First-principles data

As measured, Li2ZnGeS4 (Pc) has a band gap of 3.49 eV (β, monoclinic). r2SCAN predicts that Li2ZnGeS4 (Pc, No. 7) has a computed Eg (direct) of 3.28 eV.
In experiments on Cd0.8Zn0.2Te (alloy, F-43m), the optical gap is 1.57 eV (300 K, transmission cut-on energy, optical transmission). HSE06 gives Cd4ZnTe5 (I-4, No. 82) a computed Eg (direct) of 1.63 eV.
HSE06 predicts that LaCu2O4 (C2/c, No. 15) has a computed Eg (direct) of 2.13 eV, a crystallographic density Dx of 6.52 g/cc and an energy relative to competing phases of 9 meV/atom.
HSE06 gives Ni2V4O9 (P-3c1, No. 165) a computed Eg (direct) of 2.26 eV, a crystallographic density Dx of 5.22 g/cc and an energy relative to competing phases of 14 meV/atom.
When CaGeO3 (I41/a) is measured, the density is 4.44 g/cm³ (garnet). HSE06 gives calcium metagermanate (CaGeO3) (I4_1/a, No. 88) a computed Eg (direct) of 4.69 eV, a crystallographic density Dx of 4.39 g/cc and an energy relative to competing phases of 12 meV/atom.
In the lab, MgTe (P63mc) shows a band gap of 3.49 eV (β, wurtzite, direct). HSE06 predicts that wurtzite MgTe (P63mc) has a computed Eg (direct) of 3.36 eV.
HSE06 predicts that Li2Mo3S4 (P1, No. 1) has a computed Eg (direct) of 2.28 eV.
r²SCAN+rVV10 predicts that Lu2WO6 (P2/c, No. 13) has a computed Eg (direct) of 3.54 eV.
r²SCAN+rVV10 predicts that Ag2HgGeTe2Se2 (C2) has a computed Eg (direct) of 0.23 eV.
HSE06 predicts that Ca2Bi2Se5 (P-3m1, No. 164) has a computed Eg (direct) of 1.44 eV.
When HfSe2 (P-3m1) is measured, the smallest direct gap is 2.02 eV (1T, reflectivity) and the band gap is 1.1 eV. HSE06 predicts that CdI2-type hafnium(IV) selenide has a computed Eg (direct) of 2.21 eV and a computed band gap including spin-orbit coupling of 0.81 eV.